Simulation summary

crystal, symmetry, case, observed, theory, remark, result
BaMg₂LaFe, "Imma, No. 74", Imma site ordering, -, DFT (PBEsol), -, volume 27 Å³/atom
SrPtO₃, "P6₃22, No. 182", -, -, MACE-MPA-0 (machine-learned potential), without LO-TO splitting, top optical phonon 571 cm-1
Ag₂NiAu, "P4/mmm, No. 123", -, -, PBEsol+DMFT, -, largest lasting moment of a d shell in the paramagnet 0.490 μB; largest instantaneous moment of a d shell 1.011 μB; mass enhancement of the quasiparticles 2.421
V₂C, "I4/mcm, No. 140", -, -, PET-OMAD-S (machine-learned potential), -, lowest optical phonon at the zone centre (negative if imaginary) 181.1 cm⁻¹
ZrPdSi, P63mc, -, -, r2SCAN meta-GGA, -, energy of formation -0.9 eV/atom
Ir₂NiSn, "P4/mmm, No. 123", -, -, DFT (PBEsol), -, density of states within about 0.2 eV of the Fermi level 0.853 states/eV per atom; mean Fermi velocity 3.192 10⁵ m/s
MoCo₇, "P6̄m2, No. 187", -, -, MS-B86bl, doubtful, volume 11 Å³/atom
MgMnRu₂, "R3̄m, No. 166", (0001)-plane biaxial strain: -1.5%, -, r2SCAN meta-GGA, -, net moment 0.0 μB/atom
C₄H₁₀F₄GeS₂, "P2₁/c, No. 14", at 6 GPa, -, r2SCAN+D3(BJ), without LO-TO splitting, top optical phonon 3226 cm-1
C15 NbCr₂, "Fd3̄m, No. 227", at 1.5 GPa, -, DFT (PBEsol), -, density of states within about 0.2 eV of the Fermi level 1.168 states/eV per atom
BaMgAu, P4/nmm, -, -, DFT-LDA, -, theoretical band gap 0.0 eV
SrVAsO₆, "P312, No. 149", -, -, HSE06 hybrid DFT, -, volume 13 Å³/atom
wurtzite InSb, -, at 1 GPa, InSb (F-43m) at ambient pressure: volume = 33.85 Å³/atom (diffraction), DFT (PBEsol), -, volume 34 Å³/atom
Mg₂LaAs₂, "P3̄m1, No. 164", (0001)-plane biaxial strain: +3%, -, mBEEF, -, "density of states within about 0.2 eV of the Fermi level 0.445 states/eV per atom; mean in-plane stress, positive in tension 3.226 GPa"
CuAlS2, P42/m, -, "CuAlS2 (I-42d): electron mass = 0.12 m_e (single crystal, exciton reflectivity analysis)", r2SCAN meta-GGA, -, mean electron mass 0.58 m_e
Nb2Cr2CN2, Imm2, -, -, SevenNet-0 (machine-learned potential), -, volume 11 Å³/atom